Simulation summary

## SrCuInS3 in Cmcm
MACE-MPA-0+D3(BJ) (machine-learned potential) results
volume per atom: 20.2 Å^3/atom

## tetragonal BeO in #136, -2% uniaxial strain parallel to [100]
HSE06 results
electron band mass: 0.58 m_0

## Hf2RhNi3Al2 in P3m1
PBEsol results
mean density of states in a window of roughly ±0.2 eV centred on E_F: 0.613 states/eV per atom

## hexagonal VMnGaC in #187
PET-OMat-S (machine-learned potential) results
volume per atom: 11.6 Å^3/atom

## tetragonal Sr₂TaO₄ in #139
PET-MAD-S 1.6 (machine-learned potential) results
volume per atom: 14.5 Å^3/atom

## tetragonal LuCuCoP₂ in #119
mBEEF results
mean density of states in a window of roughly ±0.2 eV centred on E_F: 0.279 states/eV per atom

## rhombohedral Y₃TiCo₈ in #160, 5 GPa
r²SCAN results
remark: doubtful
calculated E_g: 0.00 eV

## TiGa7 in Fm-3m, +1% biaxial strain in the (001) plane, other dimensions held
MACE-MPA-0 (machine-learned potential) results
strain-induced change in total energy: 1.680 meV atom⁻¹
average in-plane normal stress (+ tensile, − compressive): 1.535 GPa

## trigonal Cd₅HgS₃Se₃ in #156
r2SCAN+D3(BJ) results
calculated E_g: 0.77 eV

## monoclinic Ta₂Te₃ in #12, -0.5% uniaxial strain parallel to [010]
r2SCAN+D3(BJ) results
mean density of states in a window of roughly ±0.2 eV centred on E_F: 0.355 states/eV per atom
strain-induced change in total energy: 0.355 meV atom⁻¹
σ (uniaxial, tension positive): -0.623 GPa

## PdOF3 in C2/m
HISS results
calculated E_g: 0.00 eV

## Cu4Hf2Te5S in Cm
r²SCAN results
volume per atom: 24.1 Å^3/atom

## orthorhombic CuC₂N₃ in #63, +1% uniaxial strain parallel to [001]
r2SCAN+D3(BJ) results
calculated E_g: 2.29 eV

## trigonal Ga₅Al₃TeSe₇ in #156, 1.5 GPa
r2SCAN+D3(BJ) results
volume per atom: 24.2 Å^3/atom

## ReNiSn in P-43m, at 10 GPa
PBEsol results
net magnetization: 0.00 μ_B/atom

## tetragonal Cu₄CoAl₅ in #123, keeping the Ir₄CoAl₅ lattice
PBEsol results
avg. NN distance r_NN: 2.547 Å
first-shell ⟨d⟩ at the Cu site: 2.685 Å

## Hf4Fe3Pt in P4/mmm
vdW-DF-cx results
mean density of states in a window of roughly ±0.2 eV centred on E_F: 0.539 states/eV per atom

## Hf2MoCd in P4/mmm
OFR2 results
mean density of states in a window of roughly ±0.2 eV centred on E_F: 0.737 states/eV per atom
mean carrier speed at the Fermi energy: 3.815 10⁵ m/s

## V2Si in I4/mcm
LDA results
mean density of states in a window of roughly ±0.2 eV centred on E_F: 1.131 states/eV per atom

## cubic Ti₆Ga₂Se in #225
optB88-vdW results
volume per atom: 18.2 Å^3/atom

## trigonal SrZn₇O₈ in #156
r2SCAN+rVV10 results
electron band mass: 0.21 m_0

## cubic MgZn₃Po₄ in #215
PET-MAD-S 1.6+D3(BJ) (machine-learned potential) results
isotropic aggregate V_P: 2.941 km/s
v_t (polycrystal): 1.451 km/s
Debye temperature Θ_D from the average sound velocity: 152.3 K

## KAlHfTiO6 in F-43m
PBEsol results
volume per atom: 12.4 Å^3/atom

## tetragonal Pd₉NiSb₂ in #123
r²SCAN results
volume per atom: 15.6 Å^3/atom

## 2H-NbSe2 in P63/mmc, +1.5% uniaxial strain along [1-100]
rVV10 results
mean density of states in a window of roughly ±0.2 eV centred on E_F: 1.021 states/eV per atom
strain-induced change in total energy: 1.652 meV atom⁻¹
σ (uniaxial, tension positive): 1.654 GPa

## hexagonal Zr₃Pd₂NiAl₃ in #189
r²SCAN results
cell parameter a: 7.082 Å
lattice constant c: 3.537 Å
volumetric mass density: 6.768 g/cm³
avg. NN distance r_NN: 2.637 Å
smallest first-neighbour distance of nickel: 2.464 Å
longest Ni bond length in the first coordination shell: 2.464 Å

## monoclinic Mg₂ZrSnN₄ in #10
r²SCAN results
cell parameter a: 5.499 Å
unit-cell parameter b: 3.191 Å
lattice constant c: 5.502 Å
volumetric mass density: 5.756 g/cm³
avg. NN distance r_NN: 2.223 Å
conventional unit cell angle β: 109.9 °

## tetragonal FeCo₂Ni in #123
PBEsol results
bulk modulus K: 230 GPa

## rhombohedral Rh₃Te₂ in #155
mBEEF results
volume per atom: 19.5 Å^3/atom
observed: Rh3Te2 (Cmcm): volume 17.70 Å³/atom (diffraction)

## Ni2Ru3 in Immm
HSE06 results
mean density of states in a window of roughly ±0.2 eV centred on E_F: 0.936 states/eV per atom

## tetragonal Sr₂CrTaO₆ in #87
LAK results
remark: not the ground state
net magnetization: 0.30 μ_B/atom

## AuSn in Immm
HSE06 results
mean density of states in a window of roughly ±0.4 eV centred on E_F: 0.404 states/eV per atom